Q: What does Boltzmann equation in r2SCAN give for hexagonal chromium disilicide?
A: The off-diagonal fraction κ_OD/κ_L at 300 K (BTE, r2SCAN) is 0.97 %, the ratio of κ_L in the most conductive direction to that in the least conductive at 300 K (Boltzmann transport, r²SCAN) is 1.36, the lattice contribution to the thermal conductivity along the least conducting axis at 300 K, calculated by solving the BTE with the r²SCAN functional is 25.29 W/mK, the mean phonon Γ/ω at 300 K (r2SCAN BTE) is 0.33 % and the average κ_L (r2SCAN, 300 K) is 28.3 W/mK.
As measured, it has a thermal conductivity of 11.7 W/(m K) (polycrystal, 94% dense, 300 K, less the electrons' part, laser flash).

Task: estimate the Boltzmann equation in PET-OMat, on a structure that the potential relaxed and DFT didn't result for MgMnF4 [Cmmm] (temperature: 300).
Answer: coherence (tunnelling) conductivity normalised to total κ_L at 300 K (BTE, MLIP force constants) 3.79 %, Γ_4ph/Γ_total of heat-carrying modes (300 K, BTE, ML potential) 10.1 %, κ-weighted median phonon MFP (MLIP, BTE, 300 K) 14.4 nm, BTE-calculated a-axis lattice thermal conductivity κ_L at T = 300 K using a machine learning potential (MLP) 7.31 W/mK, b-axis lattice thermal conductivity at 300 K (machine-learned interatomic potential, phonon BTE) 8.66 W/mK and c-axis lattice thermal conductivity at 300 K from the Boltzmann transport equation with a machine-learned potential 12.93 W/mK